Calculations on rhombohedral NaErTe2 [No. 166] with r2SCAN+rVV10 (remark: 4f moments left out) yield a net spin moment of 0.00 μB per atom. Calculations on orthorhombic perovskite samarium scandate with r²SCAN (remark: 4f moments left out) yield a net spin moment of 0.00 μB per atom. With r²SCAN, we obtain for Ca2Ir2O7 [Fd-3m] a width of the photon-energy range with indefinite permittivity of 0.00 eV, a lowest plasma energy ħω_p over all polarisations of 2.27 eV, a ratio of the second-largest to the largest principal plasma energy of 1, a polarization contrast in reflectance at 633 nm of 0 points and an avg. imaginary dielectric constant from band-to-band transitions (800–2500 nm) of 19.9. With r²SCAN, we obtain for a trigonal Sr2(CN2)F2(01-11) slab [No. 164] an E_vac − E_VBM of 4.77 eV. With r2SCAN with independent particles and HSE06's gap, at long wavelengths, we obtain for xenotime-type lutetium arsenate (gap: HSE06, wavelength: 355, thickness: 500) a n(0) (IPA) of 1.82 and an IPA birefringence Δn(0) in the static limit of 0.093. Calculations on Zn4Te3S [R3m] with r²SCAN yield a mass density of 5.35 g/cc, an energy relative to competing phases of 58 meV/atom and a cohesion energy of 2.57 eV/atom. Calculations on triclinic CaCu2V2O8 [No. 2] with r2SCAN+U yield an E_form of -2.08 eV/atom. Calculations on cubic In3GaP4 [No. 215] with r2SCAN+rVV10 yield a mass density of 4.64 g/cc, an energy relative to competing phases of 18 meV/atom and a cohesion energy of 3.52 eV/atom. With r2SCAN, with independent particles, we obtain for orthorhombic Zr3Co4Ge2Si2 [No. 71] an extinction coefficient κ of the film at a wavelength of 193 nm of 2.28, a 193 nm refractive index (RI) of the film of 2.09 and a thickness needed to block 193 nm light to OD 3 of 46 nm. Calculations on rhombohedral calcium zirconium borate [No. 148] with r²SCAN yield a r2SCAN Boltzmann-transport lattice thermal conductivity κl along the best-conducting direction at 300 K of 7.94 W m⁻¹ K⁻¹. With r²SCAN, we obtain for A15 Nb3Au a shear modulus μ of 70 GPa and a Young's modulus of elasticity of 187 GPa. With r²SCAN, we obtain for orthorhombic MnPd6Zn5 [No. 65] an E_form of -0.58 eV/atom. Experiment gives SrNbO3 (Pnma) a volume of 13.07 Å³/atom (diffraction). Calculations on orthorhombic SrNbO3 with r²SCAN yield a cell volume per atom of 13.1 A^3/atom. Calculations on an orthorhombic RbAuS(100) slab [No. 63] with r2SCAN+rVV10 yield an E_surf of 0.31 J m-2. Calculations on a trigonal Sc3Ru2Au(11-20) slab [No. 164] with r²SCAN yield an electron work function of 4.08 eV. In the lab, Cu2InGaTe4 (alloy, I-42d) shows a band gap of 1.27 eV (film, optical absorption). Calculations on Cu2InGaTe4 [I-4] with HSE06 yield a computed band gap Eg of 1.21 eV. With r²SCAN, we obtain for hexagonal BaSn5 [No. 191] a net spin moment of 0.00 μB per atom. Calculations on tetragonal Nb6RhPd [No. 123] with r²SCAN yield an avg. imaginary dielectric constant from band-to-band transitions (800–2500 nm) of 62.6, a volume-normalized absorption cross-section of a small spherical particle in water, averaged over λ = 700–1350 nm of 2.1 μm² per μm³ and a volume-normalized absorption cross-section of a small spherical particle in water, averaged over λ = 400–700 nm of 8.5 μm² per μm³. Calculations on tetragonal In2GeTe [No. 122] with Boltzmann equation in r2SCAN+rVV10 yield a r2SCAN BTE coherent share of κ_lat at 300 K of 1.86 %, a lattice thermal conductivity anisotropy κ_max/κ_min at 300 K (dispersion-corrected r2SCAN) of 1.15, a lowest directional κL at 300 K (r2SCAN+vdW) of 4.90 W m⁻¹ K⁻¹, a mean relative phonon linewidth at 300 K (dispersion-corrected r2SCAN) of 1.0 % and an average lattice thermal conductivity at 300 K from the Boltzmann transport equation with r2SCAN of 5.39 W m⁻¹ K⁻¹. Calculations on CaZnBi2 [I4/mmm] with r²SCAN yield a mass density of 7.83 g/cc, an energy relative to competing phases of 52 meV/atom, a cohesion energy of 2.48 eV/atom and a D(EF) of 0.18 per eV per atom. With r²SCAN, we obtain for hexagonal KZn4SbO7 [No. 186] a shear modulus μ of 52 GPa and a Young's modulus of elasticity of 139 GPa. With r2SCAN, with a whole hole, we obtain for Ni2Mn3O8 [C2/m] an absorption cross-section at the first O K-edge peak with a full core hole of 1.096 Mb, an O K-edge first-peak energy with a full core hole of 530.4 eV, a first-inflection energy of the oxygen K absorption edge with a full 1s core hole of 529.8 eV and a position of the most intense feature in the oxygen K-edge spectrum calculated with a full 1s hole of 530.4 eV. With an optimally tuned hybrid (PBE-based, with a spin-orbit correction), we obtain for monoclinic rubidium ditungstate [No. 14] a computed Eg^dir − Eg (optimally tuned hybrid) of 0.56 eV. With r²SCAN, we obtain for tetragonal Rh4Pd2In2C [No. 123] an E_form of -0.28 eV/atom. With r²SCAN, we obtain for Cu2MgSnSe4 [I-4] a compression modulus of 59 GPa. With r2SCAN+rVV10, we obtain for orthorhombic Rb2Zn3SiP4 [No. 21] a net spin moment of 0.00 μB per atom. Calculations on monoclinic Sr3CaPt [No. 8] with r²SCAN yield a shear modulus μ of 10 GPa and a Young's modulus of elasticity of 25 GPa. Calculations on La2IrCu3 [Fmmm] with r²SCAN yield a net spin moment of 0.00 μB per atom. Calculations on monoclinic Ag2CdSiTe3S [No. 8] with r2SCAN+rVV10 yield a net spin moment of 0.00 μB per atom. Calculations on a monoclinic Sr2PrSbO6(100) slab [No. 14] with r²SCAN yield an E_surf of 1.14 J m-2. With HSE06, we obtain for orthorhombic CaTi2SnO6 [No. 31] a net spin moment of 0.00 μB per atom. With r2SCAN+U, we obtain for langasite-type Sr3Fe3TaSi2O14 a shear modulus μ of 37 GPa and a Young's modulus of elasticity of 100 GPa.